Q: What does DFT (r2SCAN) give for In3 N5 Sc2 in Imm2?
A: The mean atomic volume is 15.1 Å³/atom.

Q: What does DFT (r2SCAN) give for Au2 Ba1 Te2 in I4/mmm?
A: The CBM effective mass is 0.19 mₑ.

Experiment gives unstrained Zn2SiO4 (willemite, R-3) a static permittivity of 6.6 (ceramic, microwave frequency).
Task: estimate the DFT (r2SCAN) result for zinc silicate-III in Pnma (-0.5% (010) biaxial strain).
Answer: static dielectric constant 6.5

Task: estimate the DFT-PBEsol result for Fe6 Ge1 Zn1 in P4/mmm.
Answer: mean atomic volume 11.6 Å³/atom

Q: What does PET-OMat-S (machine-learned potential) give for Ir1 Zr5 in Cmmm?
A: The mean atomic volume is 20.6 Å³/atom.

Task: estimate the DFT (LDA) result for As1 N1 P6 Pt4 in P1 (remark: doubtful: it includes the strain energy of another functional's geometry).
Answer: ΔE_mix vs. P21 Pt2P3N and P21 Pt2AsP3 45.23 meV atom⁻¹

Experimentally, GaSe (P-6m2) has a band gap of 1.98 eV (modulated reflectance at room temperature).
Task: estimate the DD-PBE0 result for gallium(II) selenide in C2/m.
Answer: calculated electronic band gap 2.16 eV

Task: estimate the GFN1-xTB (tight binding) result for Ga6N5As in P31m.
Answer: lowest optical phonon frequency at Γ (imaginary shown as negative) 84.22 cm-1

Q: What does vdW-DF-cx give for Cu2 S3 Te1 V1 in Cm (under biaxial strain of +1.5% in the (001) plane, other dimensions fixed)?
A: The density of states within about 0.2 eV of the Fermi energy is 0.559 states/eV per atom, the energy difference ΔE with respect to the unstrained lattice is 2.715 meV atom⁻¹ and the direction-averaged in-plane stress σ_ip (positive for tension) is 1.290 GPa.

Q: What does SevenNet-l3i5 (machine-learned potential) give for Al2 S1 Se1 Te1 in Cc (remark: without LO-TO splitting)?
A: The highest optical phonon frequency at Γ is 440 cm-1.

Task: estimate the TASK result for Cd1 Mg1 S6 Zn4 in P3m1.
Answer: CBM effective mass 0.27 mₑ

Task: estimate the DFT-PBEsol result for Hf1 N2 Nb1 in Pmma (remark: without LO-TO splitting).
Answer: highest optical phonon frequency at Γ 668 cm-1

Q: What does TASK give for Al2 Ga2 P1 Sb3 in P3m1 (with the lattice vectors of Ga2Al2PAs3)?
A: The calculated electronic band gap is 0.55 eV.

Q: What does PET-OMat-S (machine-learned potential) give for Na2YSbTe4 in P2/m?
A: The lowest optical phonon frequency at Γ (imaginary shown as negative) is 40.24 cm-1.

Q: What does DFT-PBEsol give for As1 Ge1 P1 Zn1 in R3m (remark: without LO-TO splitting)?
A: The highest optical phonon frequency at Γ is 367 cm-1.

Q: What does HISS give for Ti6Nb2MoNi3 in Cmmm?
A: The mean atomic volume is 15.0 Å³/atom.

Task: estimate the DFT-PBEsol result for Al1 Sb6 Sc5 in R3.
Answer: formation energy per atom -0.55 eV/atom

Q: What does DFT-PBEsol give for Ag1 Na1 Te1 in P63/mmc?
A: The mass per unit volume is 5.591 g cm⁻³, the mean nearest-neighbor separation is 2.941 Å, the a-axis lattice constant is 4.718 Å, the lattice parameter c is 7.962 Å and the mean bond length between the Na site and its 12 nearest neighbours is 3.374 Å.

Q: What does DFT-PBEsol give for Cr8 Hf1 Ta3 in P-4m2?
A: The compression modulus is 247 GPa.

Q: What does DFT-PBEsol give for Cd2 Mg3 S2 Te3 in R3m (under biaxial strain of +2% in the (0001) plane, other dimensions fixed)?
A: The lowest optical phonon frequency at Γ (imaginary shown as negative) is 23.84 cm-1.

Task: estimate the HSE12 result for eta-Ti3N2 in R-3m (at 5 GPa).
Answer: calculated electronic band gap 0.00 eV

Q: What does PET-MAD-S 1.6 (machine-learned potential) give for Ga1 Na1 Se2 in I-42d?
A: The mean atomic volume is 26.5 Å³/atom.

Q: What does DFT (r2SCAN) give for rutile-type iridium dioxide (under uniaxial strain of +2% in the [110] direction)?
A: The density of states within about 0.2 eV of the Fermi energy is 0.491 states/eV per atom, the direction-averaged Drude plasma frequency is 3.796 eV, the direction-averaged ρλ is 12.39 10⁻¹⁶ Ω m², the energy difference ΔE with respect to the unstrained lattice is 5.911 meV atom⁻¹ and the uniaxial normal stress (compression negative) is 8.714 GPa.

Q: What does r2SCAN+D3(BJ)-ATM give for Ba2 Bi1 Rb2 Sb1 in P-4m2?
A: The formation energy per atom is -0.88 eV/atom.

Task: estimate the PBEsol+SOC result for Ir1 Sc1 Y1 Zn1 in F-43m.
Answer: density of states within about 0.2 eV of the Fermi energy 0.557 states/eV per atom and average Fermi velocity 4.969 10⁵ m/s

Q: What does DFT (LDA) give for Sr2SeI2 in P-3m1?
A: The lowest optical phonon frequency at Γ (imaginary shown as negative) is 47.89 cm-1.

Task: estimate the AM05 result for L12 Pd3Sn in Pm-3m (+3.6% biaxial strain in the (001) plane) (remark: without LO-TO splitting).
Answer: highest optical phonon frequency at Γ 203 cm-1

Task: estimate the DFT-PBEsol result for marcasite-type ruthenium diarsenide in Pnnm (under uniaxial strain of +3% in the [001] direction).
Answer: energy difference ΔE with respect to the unstrained lattice 10.19 meV atom⁻¹ and uniaxial normal stress (compression negative) 6.445 GPa

Q: What does DFT-PBEsol give for B1 Br1 Ca2 N2 in R-3m?
A: The formation energy per atom is -1.53 eV/atom.

Q: What does LMBJ give for In1 N2 Sc1 in R3m (-1% (0001) biaxial strain)?
A: The calculated electronic band gap is 2.35 eV.

Task: estimate the PET-MAD-S 1.6 (machine-learned potential) result for zinc-blende ZnS in F-43m (under uniaxial strain of +2% in the [001] direction).
Answer: energy difference ΔE with respect to the unstrained lattice 1.545 meV atom⁻¹ and uniaxial normal stress (compression negative) 1.252 GPa

Task: estimate the PBEsol+SOC result for Au1 Ga1 Zr1 in F-43m.
Answer: calculated direct gap E_g,dir 0.433 eV